optB86b-vdW predicts that CaGeS2 (Pm) has a volume of 22.0 Å³/atom.

HSE06+D3(BJ) gives GeGaSbS (No. 156) a volume of 24.6 Å³/atom.

PBEsol predicts that LiTaIrAl (F-43m) (+4.5% biaxial strain in the (001) plane) has a volume of 14.9 Å³/atom.

PBEsol gives Ba₄SiGeS₄Se₄ (No. 6) a volume of 27.9 Å³/atom.

PET-OMat-S+D3(BJ) (machine-learned potential) predicts that In₂ScYN₄ (No. 139) (at 4 GPa) has a volume of 12.6 Å³/atom.

PBEsol gives AlZnCuCo (No. 35) (remark: doubtful: it relaxed to a cell whose proportions differ from the given one's by over 8%) a volume of 11.9 Å³/atom.

PBEsol gives HfRb₂IBr₅ (No. 107) a volume of 34.8 Å³/atom.

r2SCAN predicts that GaZn₂AgBa (No. 44) (at 4 GPa) has a volume of 21.2 Å³/atom.

rVV10 predicts that Pt₂Sn₂S₄TeSe₃ (No. 8) has a volume of 23.9 Å³/atom.

r²SCAN+D3(BJ) gives TaVTiS₆ (No. 156) a volume of 18.6 Å³/atom.

PBEsol gives Zn₂Si (No. 164) a volume of 14.3 Å³/atom.

EAM (force field) gives Ag₅Co (No. 65) (remark: not the ground state) a volume of 16.1 Å³/atom.

HSE06 predicts that Cu₂CaSiSe₄ (No. 121) has a volume of 23.5 Å³/atom.

r2SCAN predicts that InBa₃O (No. 221) (+2% biaxial strain in the (001) plane) has a volume of 34.1 Å³/atom.

LDA predicts that Sn₃Cu₄Au (No. 25) has a volume of 17.2 Å³/atom.

In experiments on RhSb (Pnma), the volume is 18.23 Å³/atom (diffraction). PBEsol predicts that RhSb (P63/mmc) has a volume of 18.8 Å³/atom.